{"compound": "wolframite TaInO4", "space_group": "P2/c, No. 13", "measured": "volume 11.98 Å³/atom (diffraction)", "method": "revPBE+D3", "average volume per atom [Å³/atom]": 12.3}